First-principles data

Task: estimate the LDA result for ordered PbGe0.25Sn0.75 [P2].
Answer: density of states within about 0.2 eV of the Fermi level 0.126 states/eV per atom

Q: What does GFN1-xTB (tight binding) give for a two-dimensional crystal of PtS2 (platinum disulphide)?
A: The mean in-plane Young's modulus of the sheet is 50.76 N/m.

Q: What does PBEsol give for Mg2TiGeO6 [R3] (+1.2% biaxial strain in the (0001) plane)?
A: The lattice constant a is 5.077 Å, the lattice constant c is 13.66 Å, the density is 4.333 g/cm³, the mean distance to the nearest neighbour is 1.914 Å, the shortest distance from Ge to its first shell of neighbours is 1.863 Å and the longest distance from Ge to its first shell of neighbours is 2.000 Å.

Task: estimate the r2SCAN result for Ni8In3Bi [P-6m2] (at 3 GPa).
Answer: density of states within about 0.4 eV of the Fermi level 0.685 states/eV per atom

Task: estimate the PBEsol result for Al3NiRu2 [Cmmm] (+0.75% biaxial strain parallel to (001)).
Answer: lattice constant a 4.130 Å, lattice constant b 12.43 Å, lattice constant c 3.002 Å, density 7.366 g/cm³, mean distance to the nearest neighbour 2.527 Å and shortest distance from Ru to its first shell of neighbours 2.501 Å

Task: estimate the PET-MAD-S 1.6 (machine-learned potential) result for PbSnO3 [Amm2].
Answer: volume 13.8 Å³ per atom
As measured, PbSnO3 (Fd-3m) has a volume of 15.39 Å³/atom (diffraction).

Task: estimate the r²SCAN+rVV10 result for ordered RbBr0.5Cl0.5 [P4/mmm] (remark: doubtful: it includes the strain energy of another functional's geometry).
Answer: formation energy -2.19 eV per atom

Q: What does PBE give for VNbO4 [Pc] (+1.6% biaxial strain in the (001) plane)?
A: The density of states within about 0.4 eV of the Fermi level is 0.372 states/eV per atom, the spin polarisation near the Fermi level is 75.21 % and the largest spin moment on one atom is 1.605 μB.

Task: estimate the LDA result for Ca2ScVO6 [I4/m] (+2% biaxial strain in the (001) plane).
Answer: mean electron effective mass 0.88 electron masses

Task: estimate the PBE result for hexagonal-diamond germanium (remark: without LO-TO splitting).
Answer: highest zone-center phonon frequency 272 cm⁻¹
In the lab, it shows a highest zone-centre phonon of 299 cm⁻¹ (4-layer polytype, powder, Raman).

Q: What does PET-OMat-S (machine-learned potential) give for CaMnFeP2 [I-4m2] (+2% biaxial strain in the (001) plane, other dimensions held)?
A: The energy relative to the unstrained cell is 9.889 meV/atom and the mean in-plane stress, positive in tension is 5.139 GPa.

Task: estimate the MEAM (force field) result for CoFe2Ni [P4/mmm].
Answer: volume 11.6 Å³ per atom

Task: estimate the PBEsol result for Cs2AgInCl6 double perovskite [Fm-3m] (+1% uniaxial strain along [111]) (remark: without LO-TO splitting).
Answer: highest zone-center phonon frequency 275 cm⁻¹
When unstrained Cs2AgInCl6 (Fm-3m) is measured, the highest zone-centre phonon is 298 cm⁻¹ (powder, Raman spectroscopy).

Q: What does PBEsol give for CaF4Mn [I4/mcm]?
A: The calculated band gap is 2.26 eV.

Q: What does PBE+D3(BJ) give for Al2B3N4P [R3m]?
A: The volume is 8.8 Å³ per atom.

Q: What does LAK give for Co3Cu3NiZn [P-6m2]?
A: The net magnetic moment is 0.78 μB per atom.

Task: estimate the HSE06@PBE result for S2SeZn3 [I-4m2] ((001) in-plane biaxial strain of -1.5%, no out-of-plane cell relaxation).
Answer: calculated band gap 2.97 eV

Q: What does rVV10 give for As2Ge2Te5 [P-3m1] (-1.2% biaxial strain parallel to (0001))?
A: The energy relative to the unstrained cell is 2.160 meV/atom and the mean in-plane stress, positive in tension is -1.018 GPa.

Task: estimate the PET-OMat-S (machine-learned potential) result for MnZn3 [P-6m2] (remark: not the ground state).
Answer: volume 14.3 Å³ per atom
Experimentally, MnZn3 (Pm-3m) has a volume of 14.38 Å³/atom (diffraction).

Task: estimate the PW91 result for CdSr3 [Fm-3m].
Answer: volume 39.1 Å³ per atom

Task: estimate the PBE result for ordered Mg0.5Zn0.5O [P3m1] ([11-20] axis strained uniaxially by -2.25%).
Answer: hole mass (harmonic mean over directions) 0.876 m_e, energy relative to the unstrained cell 2.550 meV/atom and uniaxial stress, positive in tension -2.884 GPa

Q: What does PET-MAD-S 1.6 (machine-learned potential) give for AlGa2Sb3 [P3m1]?
A: The shear modulus (Hill average) is 27.33 GPa, the Young's modulus (Hill average) is 69.27 GPa, the elastic constant C11 is 91.60 GPa, the elastic constant C12 is 31.20 GPa, the elastic constant C13 is 25.78 GPa and the elastic constant C33 is 97.64 GPa.

Task: estimate the PBE result for ZnWO4 (zinc tungsten oxide) [P2/c].
Answer: lattice constant a 4.738 Å, lattice constant b 5.819 Å, lattice constant c 4.979 Å, density 7.579 g/cm³, mean distance to the nearest neighbour 1.893 Å and β of the conventional cell 90.88 °
In the lab, ZnWO4 (P2/c) shows a = 4.698, b = 5.722, c = 4.928 Å (powder XRD, on the paper's own axes) and a density of 7.87 g/cm³.

Task: estimate the PBE result for CuNi [I41/amd].
Answer: density of states at the Fermi level 1.038 states/eV per atom and mean Fermi velocity 1.942 10⁵ m/s